compound & symmetry & system & experimental value & method & remark & result \\
\hline
MgFeB$_{4}$ (11$\bar{2}$0) & P6/mmm, hexagonal & 7.5 Å film & - & GGA-PBE & - & calculated electronic band gap 0.00 eV \\
Ge$_{2}$Si$_{3}$ (001) & C2/m, monoclinic & 16.1 Å film, hydrogen-capped & - & HSE06@PBE & - & ionization energy 4.97 eV \\
MgZnO2 & P3m1 & neutral O vacancy (site 5 of 6), 48-atom cell, from the pure elements & - & MACE-MPA-0 (machine-learned potential) & - & formation energy 4.28 eV \\
InAlB$_{4}$N$_{6}$ & Cm, monoclinic & - & - & MACE-MPA-0 (machine-learned potential) & - & Voigt–Reuss–Hill shear modulus 133.4 GPa; E$_{Hill}$ 338.8 GPa; maximum phonon frequency at Γ (simulation cell) 1097 1/cm \\
rock salt barium telluride & - & - & volume = 42.62 Å³/atom (diffraction) & SevenNet-l3i5 (machine-learned potential) & - & V/N 43.9 Å³/atom \\
InGaSb$_{2}$ & Cm, monoclinic & - & - & GGA-PBE & - & average DOS within approximately ±0.4 eV of the Fermi level 0.382 states/eV per atom \\
ordered BiSbSe$_{0.5}$S$_{0.5}$Te$_2$ & Cm & - & - & LAK & - & harmonic mean of the directional hole effective masses 0.427 m_e \\
TaMo & Cmmm, orthorhombic & - & - & PET-OMat-S (machine-learned potential) & - & V/N 16.9 Å³/atom \\
GaAl3B2As6 & Cm & neutral Ga interstitial, 36-atom cell, from the pure elements & - & GGA-PBE & - & formation energy 1.93 eV \\
GeSi$_{3}$ (11$\bar{2}$0) & R3m, rhombohedral & 7.8 Å film, hydrogen-capped & - & GGA-PBEsol & - & calculated smallest direct gap 1.112 eV \\
CaZn3Cu2 & Cmmm & - & - & DFT-LDA & doubtful: it includes the strain energy of another functional's geometry & energy of mixing ΔE$_{mix}$ (reference states: CaCu$_{5}$ and CaZn$_{5}$, both in space group P6/mmm) -31.97 meV per atom \\
Sn & P63/mmc & (0001) surface, 3.8 Å film, hydrogen-capped & - & GGA-PBE & - & ionization energy 4.97 eV \\
Zn$_{2}$Cd$_{2}$TeSe$_{2}$S & P2, monoclinic & - & - & rSCAN & doubtful: it includes the strain energy of another functional's geometry & energy of mixing ΔE$_{mix}$ (reference states: Zn$_{4}$TeSe$_{2}$S and Cd$_{4}$TeSe$_{2}$S, both in space group P$\bar{4}$2m) 14.29 meV per atom \\
Na2Au & I4/mcm & - & - & GGA-PBEsol & - & calculated electronic band gap 0.00 eV \\
L10-ordered MnGa (110) & - & 3.8 Å film & - & GGA-PBE & - & average DOS within approximately ±0.2 eV of the Fermi level 0.986 states/eV per atom; spin polarization P close to the Fermi level -61.45 %; maximum local spin moment 3.472 μ_B \\
Ca$_{2}$NCl (calcium nitride chloride) & R$\bar{3}$m, rhombohedral & (11$\bar{2}$0) surface plane, 5.4 Å film & - & HSE06@PBE & - & calculated smallest direct gap 1.585 eV \\